Formula & Space group & Case & Method & Remark & Result & experiment \\
\hline
AlAs3GaIn & P3m1, No. 156 & Sn atom occupying an In lattice site (Sn_In), 1 out of 4 & GGA-PBEsol & - & theoretical energy separation between the highest filled and lowest empty states 0.000 eV & - \\
fluorite-type AuIn2 & - & neutral interstitial Au (Au_i), 24-atom host supercell & GGA-PBEsol & - & DOS near EF (about ±0.4 eV) 0.312 states/eV per atom & - \\
MoSTe3W & Imm2, No. 44 & - & SCAN & - & CBM effective mass 0.61 m_0 & - \\
AlSb & F-43m & (110) surface, 10.9 Å film & GGA-PBEsol & - & theoretical energy band gap 0.44 eV & bulk AlSb (zincblende, F-43m): band gap 1.58 eV (300 K) \\
SbSeTh & P4/nmm, No. 129 & neutral Se vacancy (V_Se), 24-atom simulation cell, with respect to the elemental phases & LDA & doubtful: it includes the strain energy of another functional's geometry & energy of formation 4.47 eV & - \\
MoS4W & P-3m1, No. 164 & - & PBE+D3(BJ) & - & unit-cell parameter a 3.151 Å; c-axis lattice parameter 24.19 Å & - \\
MoTa & Cmmm, No. 65 & neutral Ta vacancy (V_Ta), 32-atom host supercell & GGA-PBE & - & DOS near EF (about ±0.4 eV) 0.748 states/eV per atom & - \\
vacancy-ordered double perovskite Rb2PtCl6 & Fm-3m & - & GGA-PBE & - & mean atomic volume 29.8 Å³/atom & volume 26.82 Å³/atom (diffraction) \\
Pd3P & Pnma & (010) surface, 11.1 Å film & GGA-PBEsol & - & average nearest-neighbor distance ⟨dNN⟩ 2.307 Å; film thickness (nucleus to nucleus) 9.913 Å; separation of the closest pair of atoms 2.280 Å & - \\
O2Ru & P42/mnm, No. 136 & (100) surface, thickness t = 8.9 Å & MACE-MPA-0 (machine-learned potential) & - & surface energy σ 1.32 J m⁻² & - \\
BrH2LiO & Cmcm, No. 63 & - & GGA-PBEsol & - & unit-cell parameter a 8.022 Å; unit cell dimension b 7.840 Å; c-axis lattice parameter 7.775 Å & a = 8.062, b = 7.994, c = 7.946 Å (powder, diffraction, on the paper's own axes) \\
HfSi4TiZr2 & Pm, No. 6 & W atom occupying a Zr lattice site (W_Zr) (site 1 of 2), 1 out of 8 & LDA & - & DOS near EF (about ±0.4 eV) 0.378 states/eV per atom & - \\